Computed values

G₀W₀@r2SCAN run on cubic double perovskite strontium aluminum tantalate, start: r²SCAN finished: smallest vertical quasi-particle gap at the G₀W₀ level with an r²SCAN reference = 5.97 eV, minimum direct gap minus fundamental gap from G0W0 on top of r2SCAN = 0.00 eV
G₀W₀@r2SCAN run on rock-salt magnesium sulphide, start: r²SCAN finished: smallest vertical quasi-particle gap at the G₀W₀ level with an r²SCAN reference = 5.69 eV, minimum direct gap minus fundamental gap from G0W0 on top of r2SCAN = 0.92 eV
G₀W₀@r2SCAN run on orthorhombic Ba2YGaTe5 (#36), start: r²SCAN finished: smallest vertical quasi-particle gap at the G₀W₀ level with an r²SCAN reference = 1.48 eV, minimum direct gap minus fundamental gap from G0W0 on top of r2SCAN = 0.00 eV [experiment: band gap = 1.08 eV (powder, diffuse reflectance)]
G₀W₀@r2SCAN run on trigonal ZnHfN2 (#156), start: r²SCAN finished: smallest vertical quasi-particle gap at the G₀W₀ level with an r²SCAN reference = 3.65 eV, minimum direct gap minus fundamental gap from G0W0 on top of r2SCAN = 0.29 eV
G₀W₀@r2SCAN run on corundum-type Mg4Ta2O9 (P-3c1), start: r²SCAN finished: smallest vertical quasi-particle gap at the G₀W₀ level with an r²SCAN reference = 6.94 eV, minimum direct gap minus fundamental gap from G0W0 on top of r2SCAN = 0.00 eV
G₀W₀@r2SCAN run on monoclinic YMoN3 (#15), start: r²SCAN finished: smallest vertical quasi-particle gap at the G₀W₀ level with an r²SCAN reference = 3.28 eV, minimum direct gap minus fundamental gap from G0W0 on top of r2SCAN = 0.19 eV
G₀W₀@r2SCAN run on Sr3CdO4 (Pm-3m), start: r²SCAN finished: smallest vertical quasi-particle gap at the G₀W₀ level with an r²SCAN reference = 2.58 eV, minimum direct gap minus fundamental gap from G0W0 on top of r2SCAN = 0.52 eV
G₀W₀@r2SCAN run on monoclinic MgCd2Te3 (#9), start: r²SCAN finished: smallest vertical quasi-particle gap at the G₀W₀ level with an r²SCAN reference = 2.53 eV, minimum direct gap minus fundamental gap from G0W0 on top of r2SCAN = 0.00 eV
G₀W₀@r2SCAN run on orthorhombic ZnSiAsP (#24), start: r²SCAN finished: smallest vertical quasi-particle gap at the G₀W₀ level with an r²SCAN reference = 2.02 eV, minimum direct gap minus fundamental gap from G0W0 on top of r2SCAN = 0.06 eV
G₀W₀@r2SCAN run on β-tellurium trioxide, start: r²SCAN finished: smallest vertical quasi-particle gap at the G₀W₀ level with an r²SCAN reference = 2.96 eV, minimum direct gap minus fundamental gap from G0W0 on top of r2SCAN = 0.05 eV
G₀W₀@r2SCAN run on chalcopyrite ZGP, start: r²SCAN finished: smallest vertical quasi-particle gap at the G₀W₀ level with an r²SCAN reference = 2.08 eV, minimum direct gap minus fundamental gap from G0W0 on top of r2SCAN = 0.11 eV [experiment: smallest direct gap = 2.37 eV (chalcopyrite, 300 K, A transition, pseudodirect material)]
G₀W₀@r2SCAN run on SrCaMgP2 (Cmc21), start: r²SCAN finished: smallest vertical quasi-particle gap at the G₀W₀ level with an r²SCAN reference = 2.50 eV, minimum direct gap minus fundamental gap from G0W0 on top of r2SCAN = 0.27 eV
G₀W₀@r2SCAN run on Tl3NbSe4 (I-43m), start: r²SCAN finished: smallest vertical quasi-particle gap at the G₀W₀ level with an r²SCAN reference = 2.98 eV, minimum direct gap minus fundamental gap from G0W0 on top of r2SCAN = 0.00 eV
G₀W₀@r2SCAN run on tetragonal Ag2ZnGeTe4 (#82), start: r²SCAN finished: smallest vertical quasi-particle gap at the G₀W₀ level with an r²SCAN reference = 0.88 eV, minimum direct gap minus fundamental gap from G0W0 on top of r2SCAN = 0.00 eV
G₀W₀@r2SCAN run on tetragonal NaBaTeF (#129), start: r²SCAN finished: smallest vertical quasi-particle gap at the G₀W₀ level with an r²SCAN reference = 4.48 eV, minimum direct gap minus fundamental gap from G0W0 on top of r2SCAN = 0.00 eV
G₀W₀@r2SCAN run on orthorhombic perovskite calcium zirconium sulfide, start: r²SCAN finished: smallest vertical quasi-particle gap at the G₀W₀ level with an r²SCAN reference = 2.28 eV, minimum direct gap minus fundamental gap from G0W0 on top of r2SCAN = 0.00 eV
G₀W₀@r2SCAN run on 1:2 ordered perovskite barium magnesium niobate, start: r²SCAN finished: smallest vertical quasi-particle gap at the G₀W₀ level with an r²SCAN reference = 4.88 eV, minimum direct gap minus fundamental gap from G0W0 on top of r2SCAN = 0.19 eV
G₀W₀@r2SCAN run on ScInSe2 (R-3m), start: r²SCAN finished: smallest vertical quasi-particle gap at the G₀W₀ level with an r²SCAN reference = 1.90 eV, minimum direct gap minus fundamental gap from G0W0 on top of r2SCAN = 1.00 eV
G₀W₀@r2SCAN run on Sb2S3 (P21/c), start: r²SCAN finished: smallest vertical quasi-particle gap at the G₀W₀ level with an r²SCAN reference = 2.49 eV, minimum direct gap minus fundamental gap from G0W0 on top of r2SCAN = 0.02 eV [experiment: Sb2S3 (Pnma): smallest direct gap = 1.72 eV (single crystal, direct, optical absorption)]
G₀W₀@r2SCAN run on orthorhombic Zn2VN3 (#36), start: r²SCAN finished: smallest vertical quasi-particle gap at the G₀W₀ level with an r²SCAN reference = 2.58 eV, minimum direct gap minus fundamental gap from G0W0 on top of r2SCAN = 0.21 eV [experiment: Zn2VN3 (alloy, P63mc): band gap = 2.15 eV (film, optical transmittance edge)]
G₀W₀@r2SCAN run on monoclinic sodium hexatitanate (Na2Ti6O13) (#12), start: r²SCAN finished: smallest vertical quasi-particle gap at the G₀W₀ level with an r²SCAN reference = 4.96 eV, minimum direct gap minus fundamental gap from G0W0 on top of r2SCAN = 0.00 eV [experiment: band gap = 3.5 eV (powder)]
G₀W₀@r2SCAN run on AcAlO3 (Pm-3m), start: r²SCAN finished: smallest vertical quasi-particle gap at the G₀W₀ level with an r²SCAN reference = 6.24 eV, minimum direct gap minus fundamental gap from G0W0 on top of r2SCAN = 0.00 eV
G₀W₀@r2SCAN run on trigonal CaMg2P2 (#164), start: r²SCAN finished: smallest vertical quasi-particle gap at the G₀W₀ level with an r²SCAN reference = 3.65 eV, minimum direct gap minus fundamental gap from G0W0 on top of r2SCAN = 1.03 eV
G₀W₀@r2SCAN run on monoclinic Ca6OS5 (#12), start: r²SCAN finished: smallest vertical quasi-particle gap at the G₀W₀ level with an r²SCAN reference = 5.08 eV, minimum direct gap minus fundamental gap from G0W0 on top of r2SCAN = 0.58 eV